Calculated properties

## anatase (TiO₂), -1.5% (001) biaxial strain
GGA-PBE results
volume: 11.6 Å³/atom
measured: unstrained TiO2 (I41/amd): volume = 12.01 Å³/atom (diffraction)

## SnS, sheet
DFT-LDA results
remark: doubtful
m_e*: 0.15 m0

## NbAs (I41md)
PET-OMat-S (machine-learned potential) results
G_H: 86.41 GPa
VRH Young's modulus: 219.9 GPa
stiffness matrix element C11: 258.3 GPa
stiffness matrix element C12: 153.2 GPa
stiffness matrix element C13: 108.1 GPa
stiffness matrix element C33: 213.1 GPa

## WCrGe₂Si₂ (Amm2), +2% (100) biaxial strain
DFT-LDA results
density of states within about 0.2 eV of the Fermi energy: 0.195 states/eV per atom
E_strained − E_unstrained: 15.35 meV atom⁻¹
⟨σ_∥⟩ (tension positive): 8.861 GPa